Computed values

1. Ge7Si2Sn7 (P3m1), neutral Ge monovacancy (V_Ge) (site 3 of 7), 48-atom cell: r2SCAN+D3(BJ)-ATM (remark: doubtful: the moment doesn't fit the electron count, so bands are partly filled on this k-mesh) net spin moment of the cell 0.888 μB, largest spin moment on one atom 0.121 μB
2. NbPtSSeTe2, two-dimensional crystal: PET-MAD-S 1.6 (machine-learned potential) energy of mixing from NbPtSe2Te2 and NbPtS2Te2 as such sheets 2.645 meV/atom
3. AgBa2In2 (C2/m), Cd incorporated on the In sublattice (Cd_In) (3-fold site), 1 in 12: HSE06 density of states within about 0.4 eV of the Fermi level 0.469 states/eV per atom
4. CoMgIn3 (Pm-3m): PET-OMat-S (machine-learned potential) Poisson's ratio (Hill average) 0.355
5. (010)-oriented AlGaS2Se surface (Cm), 5.6 Å film: HISS (remark: doubtful: the cells may differ in a second way, such as a distortion that only some of them made, so their differences needn't come from the stated change) calculated smallest direct gap 3.633 eV
6. O3SnZr (R-3), neutral Zr interstitial (Zr_i), 40-atom cell, from the pure elements: optB88-vdW (remark: doubtful: it includes the strain energy of another functional's geometry) defect formation energy -1.7 eV
7. Al3GaSc12 (P4/mmm), neutral Sc interstitial (Sc_i), 32-atom cell: r2SCAN+SOC density of states within about 0.4 eV of the Fermi level 1.167 states/eV per atom
8. (001)-oriented Cr2O6Re surface (P42/mnm), 9.0 Å film: r2SCAN mean distance to the nearest neighbour 1.878 Å, distance between the film's outermost nuclei 7.303 Å, shortest distance between two atoms 1.850 Å
9. B2TiW (Pmc21), neutral Ti-on-W antisite defect (Ti_W), 32-atom cell, from the pure elements: r2SCAN defect formation energy -0.7 eV
10. SnPt2O6 (C2/m), sheet, 1 layer: GW (G0W0 from PBEsol) calculated smallest direct gap 4.230 eV
11. EuFe4P12 (Im-3), Mn incorporated on the Fe sublattice (Mn_Fe), 1 in 8: r2SCAN (remark: doubtful: it includes the strain energy of another functional's geometry) substitution energy 0.1 eV
12. Co2FeNi2Pd2Pt3 (I4mm): PET-OMat-S (machine-learned potential) transverse speed of sound in a polycrystal 2.317 km/s, elastic Debye temperature 325.6 K
13. Ag2AlY3 (C2/m): PBEsol bulk modulus 73 GPa
14. Rb2Tl3AgO2S (Pmm2): MS0 energy of formation -0.5 eV per atom
15. (001)-oriented BBi2Sc4 surface (I4/mmm), 15.0 Å film: r2SCAN+SOC work function 2.9 eV
16. Au2MgSc3 (P4/mmm): PBEsol elastic constant C33 76.55 GPa, elastic constant C44 51.25 GPa, Poisson's ratio (Hill average) 0.306, longitudinal speed of sound in a polycrystal 3.989 km/s, transverse speed of sound in a polycrystal 2.109 km/s, elastic Debye temperature 258.4 K
17. CaSnO3 (R-3), (11-20) surface, 11.0 Å film: HSE06 ionization potential 7.3 eV [measured: CaSnO3 (Pnma): ionisation energy 8.305 eV (film, 12 nm, in situ UPS)]
18. (001)-oriented α-BaCu2S2 surface, 10.2 Å film: LDA electron affinity 2.0 eV
19. (110)-oriented AuBaScTe3 surface (P21/m), 11.5 Å film: mBEEF electron affinity 3.3 eV
20. (100)-oriented Ba2BiCa2SSb surface (I4mm), 7.8 Å film: r2SCAN mean distance to the nearest neighbour 3.025 Å, distance between the film's outermost nuclei 5.660 Å, shortest distance between two atoms 2.634 Å
21. Bi2MnO6Zn (R3), neutral H interstitial (H_i), 30-atom cell: HSE06 calculated widest gap near the Fermi level 2.001 eV, calculated gap between filled and empty levels 2.001 eV, net spin moment of the cell 10 μB, largest spin moment on one atom 3.425 μB
22. CuSiY (P63/mmc), Sc incorporated on the Y sublattice (Sc_Y), 1 in 8: HSE06 density of states within about 0.4 eV of the Fermi level 0.268 states/eV per atom
23. FeNi14Si (P4/mmm), neutral Ni vacancy (site 4 of 5), 32-atom cell: PBEsol density of states within about 0.4 eV of the Fermi level 1.303 states/eV per atom, spin polarisation near the Fermi level -43.98 %, net spin moment of the cell 17.72 μB, largest spin moment on one atom 2.800 μB
24. AgIn3Ti12 (P4/mmm), Cd incorporated on the In sublattice (Cd_In) (site 2 of 2), 1 in 6: SOGGA11 (remark: doubtful: it includes the strain energy of another functional's geometry) substitution energy 0.7 eV
25. Cd8S5Te3 (Cm), P substituting for S (site 5 of 5), 1 in 10: r2SCAN+rVV10 calculated widest gap near the Fermi level 0.695 eV, calculated gap between filled and empty levels 0.000 eV
26. F6NbTi (Fm-3m): r2SCAN lattice constant a 8.047 Å
27. C2FeY2 (C2/m): r2SCAN (remark: doubtful) volume 16 Å³ per atom
28. C2Hf2NZr (P-3m1): PBEsol density of states within about 0.4 eV of the Fermi level 0.167 states/eV per atom
29. BiK2Rb (Fm-3m), Ba incorporated on the Rb sublattice (Ba_Rb), 1 in 8: HSE06 (remark: doubtful) net spin moment of the cell 1 μB
30. Cu2HgS4Si (I-42m): r2SCAN elastic constant C13 66.83 GPa, elastic constant C33 100.5 GPa, elastic constant C44 39.51 GPa, Poisson's ratio (Hill average) 0.333, longitudinal speed of sound in a polycrystal 4.816 km/s, transverse speed of sound in a polycrystal 2.413 km/s
31. Ba2GaMg2 (C2/c): PBEsol elastic Debye temperature 184.7 K
32. FeIr7 (I4/mmm): HSE06 density of states within about 0.4 eV of the Fermi level 0.578 states/eV per atom, largest spin moment on one atom 3.732 μB